Calculated properties

Task: estimate the r2SCAN result for BaLaTe2 (R-3m, No. 166) (+1% (0001) biaxial strain).
Answer: lattice constant a 4.776 Å, c-axis lattice parameter 23.51 Å, ρ 5.701 g cm⁻³, average distance from each atom to its closest neighbor 3.339 Å, shortest La nearest-neighbour distance 3.292 Å and longest La bond length in the first coordination shell 3.292 Å

Task: estimate the r2SCAN result for K2PbHgCl6 (R3, No. 146).
Answer: calculated energy band gap 2.20 eV

Task: estimate the LDA result for Hf2ZrN4 (C2/m, No. 12) (remark: doubtful: it includes the strain energy of another functional's geometry).
Answer: ΔH_mix relative to Hf3N4 (C2/m) and Zr3N4 (C2/m) 3.708 meV atom⁻¹

Q: What does PBEsol give for PbSi3CGe3 (R3m)?
A: The volume is 20.5 Å^3/atom.

Q: What does r2SCAN give for Co3In2Ge2 (Immm, No. 71)?
A: The formation energy is 0.11 eV per atom.

Task: estimate the PBEsol result for CdZn2In2O6 (R3m, No. 160) (+3% equibiaxial strain in (11-20), other strain components zero) (remark: without LO-TO splitting).
Answer: highest phonon wavenumber at q = 0 (without LO–TO splitting) 622 cm^-1

Q: What does MACE-MPA-0 (machine-learned potential) give for SrAu2AgZn2 (P-3m1, No. 164)?
A: The G_H is 22.72 GPa, the VRH Young's modulus is 60.21 GPa, the elastic tensor component C11 is 106.4 GPa, the elastic tensor component C12 is 56.70 GPa, the elastic tensor component C13 is 37.86 GPa and the elastic tensor component C33 is 64.60 GPa.

Task: estimate the PBEsol result for PdAlSn (F-43m).
Answer: elastic tensor component C44 36.28 GPa, Poisson's ratio (Hill) 0.362, longitudinal wave speed c_L in a polycrystal 4.549 km s⁻¹, polycrystalline shear wave velocity 2.117 km s⁻¹ and θ_D from elastic constants 264.6 K

Task: estimate the PBEsol result for CsPtO6I (P312, No. 149).
Answer: ε_s 7.5

Task: estimate the PET-OMat-S (machine-learned potential) result for zinc-blende magnesium selenide (F-43m, No. 216).
Answer: formation energy -1.25 eV per atom
When MgSe (Fm-3m) is measured, the formation enthalpy is -293 kJ/mol, or -1.52 eV/atom (powder, tabulated experimental enthalpy).

Task: estimate the r2SCAN result for MgCd4S2Se3 (Imm2) (-1.5% biaxial strain in the (001) plane).
Answer: calculated direct band gap 1.462 eV

Task: estimate the r2SCAN result for KCd2InSe4 (I-42m, No. 121) (+2% (001) biaxial strain).
Answer: strain energy 1.045 meV atom⁻¹ and average in-plane stress (tensile positive) 0.320 GPa

Task: estimate the PBEsol result for Sc2AgAl (P4/mmm, No. 123).
Answer: formation energy -0.39 eV per atom

Q: What does SevenNet-l3i5 (machine-learned potential) give for Lu2AsO2 (I4/mmm, No. 139)?
A: The K_0 is 72 GPa.

Task: estimate the PBEsol result for AuAg4 (I4/m, No. 87) (under 2.5 GPa).
Answer: electronic density of states near the Fermi level (within about 0.2 eV) 0.259 states/eV per atom

Q: What does r2SCAN give for Ba2ZrPbO6 (Fm-3m, No. 225)?
A: The ε_s is 37.1.